Computed values

compound  space group  system  functional  remark  optical refractive index  linear birefringence  measured
zinc blende GaSb  -  on the r2SCAN+rVV10 structure  r²SCAN  of the electrons alone, at long wavelengths  3.90  0.000  refractive index = 3.8 (at 10600 nm, 298 K)
BaTm2ZnO5  Pnma  on the r2SCAN+rVV10 structure  r²SCAN  of the electrons alone, at long wavelengths  2.05  0.0175  -
BaDy2CuO5  Pnma  -  GGA-PBE  of the electrons alone, at long wavelengths  2.54  0.519  -
wurtzite AlN  -  on the r2SCAN structure  GGA-PBEsol  on the structure from r²SCAN, of the electrons alone, at long wavelengths  2.14  0.0540  refractive index = 2.15 (at 413.3 nm)
NdScO3  Pnma  on the r2SCAN structure  r2SCAN with independent particles and HSE06's gap, at long wavelengths  -  2.03  0.0471  NdScO3 (Pnma): refractive index = 2.15 (film, ellipsometry at 400 nm)
CsCl-type TlBr  Pm-3m  -  r2SCAN+rVV10  of the electrons alone, at long wavelengths  2.39  0.000  refractive index = 2.418 (at 589 nm)
α-TeO2  P41212  -  RPBE  of the electrons alone, at long wavelengths  2.20  0.127  refractive index = 2.41 (paratellurite, single crystal), size of the birefringence = 0.16 (paratellurite, single crystal, at 589 nm)
Ba3MgNb2O9  P-3m1  -  r²SCAN  of the electrons alone, at long wavelengths  2.11  0.0317  -
cristobalite-type BPO4  I-4  -  r2SCANh  of the electrons alone, at long wavelengths  1.58  0.00555  refractive index = 1.597 (high-cristobalite type, at 589 nm, mean index), size of the birefringence = 0.0056 (at 589 nm)
lime (CaO)  -  on the r2SCAN structure  r2SCAN with independent particles and r2SCAN's gap, at 589 nm  -  1.93  0.000  refractive index = 1.8396 (cubic, single crystal, at 589 nm, 298 K)
6H-perovskite Ba3ZnSb2O9  -  -  PBE+D3  of the electrons alone, at long wavelengths  2.09  0.0405  -
trirutile CoTa2O6  -  -  RPBE  of the electrons alone, at long wavelengths  2.53  0.0889  -
spinel CdCr2S4  Fd-3m  on the r2SCAN structure  r2SCAN with independent particles and HSE06's gap, at long wavelengths  -  2.74  0.000  refractive index = 3.57 (polycrystal, at 633 nm, hot-pressed)
β-GaS  P63/mmc  on the r2SCAN+rVV10 structure  r²SCAN  of the electrons alone, at long wavelengths  2.42  0.325  refractive index = 2.715 (at 633 nm)
β-LiGaO2  -  -  r²SCAN  of the electrons alone, at long wavelengths  1.76  0.0315  refractive index = 1.7768 (single crystal, at 500 nm, middle principal value)
Sr(NO3)2  Pa-3  -  r²SCAN  of the electrons alone, at long wavelengths  1.57  0.000  refractive index = 1.567 (cubic, at 589 nm)
gamma-CuI  F-43m  -  r2SCAN+D3  of the electrons alone, at long wavelengths  2.40  0.000  refractive index = 2.437 (at 488 nm)
Na2W2O7  Cmce  -  BLYP  of the electrons alone, at long wavelengths  1.77  0.229  -
Mg4Nb2O9  P-3c1  -  HSE06+D3  of the electrons alone, at long wavelengths  1.91  0.0225  -
rock-salt BaSe  Fm-3m  on the r2SCAN+rVV10 structure  r2SCAN+rVV10 with independent particles and G0W0's gap, at long wavelengths  -  2.10  0.000  refractive index = 2.268 (B1, at 589 nm)
chalcopyrite ZnSiP2  I-42d  on the r2SCAN+rVV10 structure  r²SCAN  of the electrons alone, at long wavelengths  3.08  0.0149  refractive index = 3.06 (at 900 nm, in the basal plane, 300 K), size of the birefringence = 0.007 (at 2066 nm, 300 K)
anglesite (PbSO4)  Pnma  -  PBE+D3  D3 may have made this false; of the electrons alone, at long wavelengths  1.93  0.0231  refractive index = 1.85 (at 589 nm, single value for anisotropic crystal), size of the birefringence = 0.017 (anglesite, single crystal, at 589 nm)
perovskite KCoF3  Pm-3m  on the r2SCAN+D4 structure  PBEsol+U  on the structure from r²SCAN+D4, of the electrons alone, at long wavelengths  1.60  0.000  refractive index = 1.475 (at 589 nm)
pyrite FeS2  Pa-3  -  HSE06  of the electrons alone, at long wavelengths  3.10  0.000  refractive index = 2.6 (at 550 nm)
cubic AlSb  -  on the r2SCAN+rVV10 structure  HSE06  on the structure from r²SCAN+rVV10, of the electrons alone, at long wavelengths  3.15  0.000  refractive index = 3.2 (optical region)
tetragonal BaO2  I4/mmm  -  HSE06+D3  of the electrons alone, at long wavelengths  1.81  0.0758  refractive index = 1.85 (at 589 nm, greatest principal value)
phenakite-type Li2MoO4  -  -  r2SCAN+D3  of the electrons alone, at long wavelengths  1.68  0.00279  -
double perovskite Ba2MgWO6  Fm-3m  -  LDA  of the electrons alone, at long wavelengths  2.15  0.000  -
C  Fd-3m  -  BLYP  of the electrons alone, at long wavelengths  2.40  0.000  refractive index = 2.417 (diamond, white light); C (graphite, P63/mmc): size of the birefringence = 0.5 (single crystal)
spinel CoCr2O4  -  on the r2SCAN structure  HSE06  on the structure from r²SCAN, of the electrons alone, at long wavelengths  2.17  0.000  -
chalcopyrite ZnGeP2  I-42d  -  LDA  of the electrons alone, at long wavelengths  3.51  0.0419  refractive index = 3.1 (chalcopyrite, mid-infrared), size of the birefringence = 0.04 (chalcopyrite, approximate)
pyromorphite (Pb5(PO4)3Cl)  -  on the r2SCAN+D4 structure  r²SCAN  of the electrons alone, at long wavelengths  2.03  0.00347  refractive index = 2.058 (pyromorphite, at 589 nm), size of the birefringence = 0.01 (pyromorphite, at 589 nm, uniaxial negative)